cesium iodide (space group Fm-3m, cubic) | HSE06 | theoretical smallest direct gap 5.024 eV; vs experimental value: CsI (Pm-3m): optical gap = 5.88 eV (9 K, three-photon spectroscopy)
YAuOTe (space group P3m1) | PBE | volume 23.4 Å³/atom
MoS2Te2W (space group P3m1, trigonal), (0001) plane strained biaxially by +4.5%, remaining dimensions unchanged | PBE+D3(BJ) (remark: without LO-TO splitting) | top optical phonon 390 cm-1
rock salt sodium iodide, (111) in-plane biaxial strain of -1% | PBE | mean electron mass 0.28 m_e
Mo5Nb2Ti (space group Cm, monoclinic) | r²SCAN | shortest distance from Nb to its first shell of neighbours 2.694 Å | longest distance from Nb to its first shell of neighbours 3.260 Å
CSi4 (space group R-3m) | PBE | density of states within about 0.2 eV of the Fermi level 0.140 states/eV per atom
CuPt-ordered InGaP2 (space group R3m) | HSE06 | theoretical smallest direct gap 1.363 eV; vs experimental value: band gap = 1.8 eV (CuPt-ordered, 298 K, spontaneously ordered sample, approximate value)
GeSi2O6 (space group C222), +1% uniaxial strain along [010] | PBE | theoretical smallest direct gap 4.340 eV